1. CdMgSSe (space group P3m1), +1% uniaxial strain along [1-100]: DFT-r2SCAN mh* (harmonic average over directions) 0.477 mₑ
2. ZnSnO3 (zinc tin trioxide) (space group C2/m), +1.2% uniaxial strain along [010]: MACE-MPA-0+D3(BJ) (machine-learned potential) total energy per atom referenced to zero strain 1.091 meV per atom, uniaxial tensile stress (negative in compression) 2.333 GPa
3. Ga4As3N (space group P-43m): DFT-PBEsol mean atomic volume 19.3 A^3/atom
4. YTaO4 (yttrium orthotantalate) (space group P-4m2), at 1.5 GPa: DFT-PBE mh* (harmonic average over directions) 1.312 mₑ
5. K2SrSnCl6 (space group P4/mmm): MACE-MPA-0 (machine-learned potential) mean atomic volume 35.8 A^3/atom
6. ordered Ga0.75Al0.25P (space group P-4m2), on the lattice of Ga3AlAs4: DFT-PBE incompressibility 41 GPa
7. ordered Sn1.5Si0.5C3 (space group R3m): DFT (LDA) enthalpy of formation 1.44 eV per atom
8. NiWO4 (space group P2/c), spins alternating (001) planes: PBE+U (remark: doubtful: it includes the strain energy of another functional's geometry) E − E(FM start) 6.37 meV per Ni atom
9. Pd2GeSi (space group P21/m): DFT-PBE a-axis length 5.741 angstrom, cell parameter along the b axis 3.504 angstrom, cell parameter along the c axis 6.299 angstrom, density 8.218 g cm⁻³, average distance from each atom to its closest neighbor 2.479 angstrom, cell angle beta (conventional cell) 90.03 deg
10. TaNbO5 (space group P21/m): DFT-PBE (remark: doubtful) CBM effective mass 0.43 mₑ
11. Sn2Cu3Ni3 (space group Amm2): DFT-r2SCAN (remark: doubtful: it includes the strain energy of another functional's geometry) enthalpy of formation -0.05 eV per atom
12. Al2IrLi (space group Fm-3m): PW91 D(E) averaged from about 0.2 eV below to about 0.2 eV above EF 0.391 states/eV per atom, average band velocity magnitude at EF 7.625 10⁵ m/s
13. Ti2N2O (space group Cmc21), on the lattice of Ge2N2O: DFT (LDA) calculated direct gap Eg,dir 2.003 eV
14. Co2FeO4 (space group Imma): DFT-r2SCAN largest local spin magnetic moment μ_spin 4.080 μ_B
15. Ge2SiN4 (space group Cc), -2% uniaxial strain along [010]: DFT-r2SCAN mean atomic volume 10.6 A^3/atom
16. FeS (space group P4/nmm), +1.6% biaxial strain in the (001) plane: DFT (LDA) (remark: doubtful: differences from other cells or methods may come from unequal k-meshes, smearings or other settings) lowest zone-centre optic mode frequency (negative when imaginary) 258.3 cm^-1
17. zinc orthosilicate-II, -3% biaxial strain in the (001) plane: GLLB-SC calculated Eg 5.19 eV; vs experiment: unstrained Zn2SiO4 (willemite, R-3): band gap 5.4 eV
18. ordered Hf0.25Zr0.25Ti0.5O2 (space group Pmmm), -1% biaxial strain in the (001) plane: DFT-r2SCAN mean atomic volume 11.4 A^3/atom
19. Nb2TaK3O9 (space group P4mm), +1.5% shear strain between [110] and [001]: DFT-PBEsol (remark: doubtful: the cells may differ in a second way, such as a distortion that only some of them made, so their differences needn't come from the stated change) CBM effective mass 0.53 mₑ
20. R8 Si (space group R-3): Tersoff (force field) modulus of rigidity (Hill average) 40.08 GPa, isotropic Young's modulus in the Voigt–Reuss–Hill (VRH) scheme 104.9 GPa, energy relative to the lonsdaleite phase 362.8 meV per atom, ν_VRH 0.308, Vickers hardness predicted by an empirical model 6.052 GPa, polycrystalline P-wave velocity 7.511 km s⁻¹; vs experiment: Si (Fd-3m): shear modulus 68.1 GPa (Voigt average of single-crystal constants), Poisson's ratio 0.279, Vickers hardness 12 GPa, longitudinal speed of sound 8.95 km/s (298 K, isotropic average from elastic moduli); Si (phase not stated): Young's modulus 160 GPa (membrane material)
21. Ge7Si5 (space group Cm), -2.4% biaxial strain in the (001) plane: HSE06@PBE calculated direct gap Eg,dir 1.028 eV
22. ZnMg2O3 (space group P-3m1), +2.4% biaxial strain in the (0001) plane, other dimensions held: DFT-r2SCAN total energy per atom referenced to zero strain 14.14 meV per atom, mean in-plane stress (negative in compression) 9.466 GPa
23. cubic CoZrF6 (space group Fm-3m): MACE-MPA-0 (machine-learned potential) mean atomic volume 17.1 A^3/atom; vs experiment: volume 15.93 Å³/atom (diffraction)
24. Ga3AlIn4N7P (space group Pm), +1.5% biaxial strain in the (001) plane: DFT-PBE longest P–neighbour distance in the first coordination sphere 2.480 angstrom, out-of-plane strain ε⊥ for the (001) orientation -1.173 %
25. ordered Na0.5Li0.5TaO3 (space group Pmm2): SevenNet-0+D3(BJ) (machine-learned potential) modulus of rigidity (Hill average) 74.63 GPa, isotropic Young's modulus in the Voigt–Reuss–Hill (VRH) scheme 194.9 GPa, ν_VRH 0.306, polycrystalline P-wave velocity 6.410 km s⁻¹, transverse sound velocity vt of the polycrystalline aggregate 3.391 km s⁻¹, Debye temperature (elastic) 486.5 K
26. CsAlO2 (caesium aluminate) (space group Fd-3m): GW (G0W0 from PBE) calculated direct gap Eg,dir 6.701 eV
27. WTa3Se4Te4 (space group P3m1), +0.5% uniaxial strain along [0001]: DFT (LDA) (remark: doubtful) D(E) averaged from about 0.4 eV below to about 0.4 eV above EF 0.595 states/eV per atom
28. EuO (europium(II) oxide) (space group Fm-3m): LAK magnetic moment per atom 3.50 μB/atom; vs experiment: saturation moment per atom 3.4 μB (ground state)
29. Sn2CuPdNi4 (space group R-3m): PW91 mean atomic volume 14.0 A^3/atom
30. NiPdGeSi (space group Pm): DFT (LDA) D(E) averaged from about 0.2 eV below to about 0.2 eV above EF 0.256 states/eV per atom
31. TiCe2O6 (space group P-3m1), on the lattice of Ce2ZrO6: DFT-PBE calculated Eg 1.02 eV
32. ordered Sc0.5In0.5N (space group P4/mmm): MS2 (remark: doubtful: it includes the strain energy of another functional's geometry) enthalpy of formation -0.88 eV per atom